First-principles data

crystal; symmetry; method; result; lab value
monoclinic LuCrOS2; #12; r²SCAN; "nearest neighbours (Cr–O) 1.98 Å; nearest neighbours (Lu–O) 2.21 Å; nearest neighbours (Cr–S) 2.39 Å"; -
tetragonal SrLa2Fe6Si6; #139; r²SCAN; volume 17 Å³/atom; -
orthorhombic BaNiSb2; #63; r2SCAN+rVV10; calculated band gap with spin-orbit coupling 0.00 eV; -
monoclinic RbNaWSe4; #11; r2SCAN+rVV10; "mean Bader basin volume (Rb) 28.7 Å³; mean Bader basin volume (Na) 10.2 Å³; mean Bader basin volume (W) 16.9 Å³; mean Bader basin volume (Se) 39.5 Å³"; -
triclinic Li2Mo4O13; #2; r²SCAN; "electrons per atom (filled shells, Mo 4d) 3.4; band centre from the valence band top (filled shells, Mo 4d) -4.14 eV; electrons per atom (filled shells, O 2p) 4.7; band centre from the valence band top (filled shells, O 2p) -2.55 eV"; -
RbPO3; Cmcm; HSE; calculated band gap 6.4 eV; -
orthorhombic Ti2NbIr; #40; r²SCAN; "mean Bader charge (Ti) 1.11 e; mean Bader charge (Nb) 0.43 e; mean Bader charge (Ir) -2.65 e"; -
olivine-type CaMnGeO4; -; r2SCAN+U; formation energy -2.5 eV/atom; -
Zn2PN3; Cmc21; r2SCAN + spin-orbit coupling; r2SCAN gap with the coupling 3.12 eV; band gap = 4.2 eV (powder, N K-edge X-ray emission and absorption spectroscopy)
orthorhombic Ti2Ru3Ge; #65; r²SCAN; "nearest neighbours (Ti–Ru) 2.61 Å; nearest neighbours (Ru–Ge) 2.63 Å"; -
cubic K2LiAlF6; #225; r²SCAN; electron effective mass 0.57 m_e; -
tetragonal MnRuSn4; #140; r²SCAN; "mean Bader basin volume (Mn) 14.0 Å³; mean Bader basin volume (Ru) 19.5 Å³; mean Bader basin volume (Sn) 22.8 Å³"; -